Formula, Symmetry, Case, Functional, Result, measured
hexagonal hafnium monosilicide (HfSi), No. 194, -, HSE06 hybrid DFT, density of states within about 0.2 eV of the Fermi level 0.116 states/eV per atom, -
tetragonal SnTi2CGe2, No. 119, in the unit cell of SnSi2CGe2, r2SCAN meta-GGA, density of states within about 0.2 eV of the Fermi level 0.399 states/eV per atom, -
trigonal ScGe2InSe5, No. 156, in the unit cell of ScGe2BiSe5, HSE12s, density of states within about 0.2 eV of the Fermi level 0.279 states/eV per atom, -
tetragonal Zr2ZnAl, No. 123, -, DFT (PBEsol), density of states within about 0.2 eV of the Fermi level 0.809 states/eV per atom; mean Fermi velocity 3.381 10⁵ m/s; shear modulus (Hill average) 45.87 GPa; Young's modulus (Hill average) 120.9 GPa; elastic constant C11 138.7 GPa; elastic constant C12 100.7 GPa, -
orthorhombic CrRh5, No. 65, -, AM05, density of states within about 0.2 eV of the Fermi level 0.972 states/eV per atom; spin polarisation near the Fermi level 21.87 %; largest spin moment on one atom 1.249 μB, -
tetragonal Hf4Pd, No. 139, in the unit cell of Ti4Pd, optB86b-vdW, density of states within about 0.2 eV of the Fermi level 0.781 states/eV per atom, -
orthorhombic PdSnSb2, No. 65, -, r2SCAN+SOC, density of states within about 0.2 eV of the Fermi level 0.532 states/eV per atom; mean Fermi velocity 7.672 10⁵ m/s, -
tetragonal MoPt3Al2, No. 123, -, WC, density of states within about 0.2 eV of the Fermi level 0.493 states/eV per atom, -
tetragonal LuTiGa, No. 129, -, WC, density of states within about 0.2 eV of the Fermi level 1.086 states/eV per atom, -
trigonal Al3N2As, No. 156, -, OFR2, density of states within about 0.2 eV of the Fermi level 0.169 states/eV per atom, -
orthorhombic iron monoboride (FeB), No. 63, +2.4% (001) biaxial strain, r2SCAN meta-GGA, "density of states within about 0.2 eV of the Fermi level 0.482 states/eV per atom; mean Fermi velocity 3.635 10⁵ m/s; spin polarisation near the Fermi level -48.61 %; largest spin moment on one atom 2.136 μB; energy relative to the unstrained cell 14.49 meV/atom; mean in-plane stress, positive in tension 11.30 GPa", "unstrained FeB (Pnma): ordered moment = 1.1 μB (for Fe, 4 K, magnetisation)"
hexagonal rhodium metal (Rh), No. 194, +2% (0001) biaxial strain, HSE06 hybrid DFT, density of states within about 0.2 eV of the Fermi level 1.148 states/eV per atom; mean Fermi velocity 4.487 10⁵ m/s, -
PdTeSe4, C2/m, -, DFT-LDA, density of states within about 0.2 eV of the Fermi level 0.315 states/eV per atom, -
BaSrPdSi, R3m, -, r2SCAN meta-GGA, "density of states within about 0.2 eV of the Fermi level 0.609 states/eV per atom; Drude plasma energy (mean over directions) 2.648 eV; Drude plasma energy (in the basal plane) 3.175 eV; Drude plasma energy (along c) 0.932 eV; resistivity times mean free path, ρλ (mean over directions) 32.78 10⁻¹⁶ Ω m²; resistivity times mean free path, ρλ (in the basal plane) 23.97 10⁻¹⁶ Ω m²", -
monoclinic Sn2TiSe4Te2, No. 12, under 6 GPa pressure, rVV10, density of states within about 0.2 eV of the Fermi level 0.417 states/eV per atom, -
rhombohedral PdNi2Sn4, No. 166, -, r2SCAN meta-GGA, density of states within about 0.2 eV of the Fermi level 0.327 states/eV per atom, -